r²SCAN+rVV10 predicts that monoclinic CsZr₂I₉ in P2/c, monoclinic has a volume of 41.6 Å³ per atom.
an optimally tuned hybrid (PBE-based) gives RbYO2 in R-3m a SR exact-exchange weight from optimal tuning of 26.1 % and a spread of the Wannier function used for tuning of 1.34 Å².
DFT-r2SCAN gives anti-CdI2-type tantalum hemicarbide a shear modulus G of 149 GPa and a Young's modulus E of 377 GPa.
DFT-r2SCAN gives cubic ordered Mg₀.₇₅Zn₀.₂₅S in P-43m, cubic an interband spacing to the next-higher band at the electron band edge of 0.58 eV, a minimum splitting between the top two valence bands near the VBM of 0.00 eV, a minimum eigenvalue of the hole effective-mass tensor of 1.37 m0, a hole effective mass in the heaviest direction of 1.37 m0, a depth of the highest opposite-spin valence state below the valence band maximum of 0.00 eV and a vertical energy spacing from the valence band edge to the next band below of 0.00 eV.
DFT-r2SCAN predicts that LaB3O6 in C2/c has a volume of 10.6 Å³ per atom. In the lab, it shows a volume of 10.60 Å³/atom (diffraction).
HSE06 with spin-orbit coupling where it matters, at 300 K gives hexagonal InTa₇O₁₉ in P-6c2, hexagonal an electron density-of-states effective mass (HSE06) of 2.34 m0.
DFT-r2SCAN predicts that the (211) surface of CoIr8 in I4/mmm has an E_vac − EF of 4.99 eV.
DFT-r2SCAN predicts that tetragonal tetratantalum hafnium pentacarbide in I4/m, tetragonal has a volume of 11.3 Å³ per atom.
DFT-r2SCAN gives hexagonal ordered Mg₁.₅Cd₁.₅Rh (10-10) in P-62m, hexagonal an E_vac − EF of 3.46 eV.
r²SCANh gives triclinic ordered Hf₀.₁₂₅Ti₀.₈₇₅O₂ in P1, triclinic a net magnetization of 0.00 μ_B/atom.
HSE06 with spin-orbit coupling predicts that monoclinic bismuth diselenide in C2/m, monoclinic has a calculated energy gap of 0.70 eV.
DFT-HSE06 predicts that tetragonal Ag₂CdSiO₄ in I-4, tetragonal has a HSE06 Fermi surface complexity factor for electrons of 1, a minimum eigenvalue of the electron effective mass tensor at the HSE06 level of 0.34 m0, a HSE06 conduction-band effective mass in the heavy-mass direction of 0.37 m0, an assured electron Fermi-surface complexity factor Nv*K* at the HSE06 level of 1 and an assured conduction-band density of states effective mass at the HSE06 level of 0.35 m0.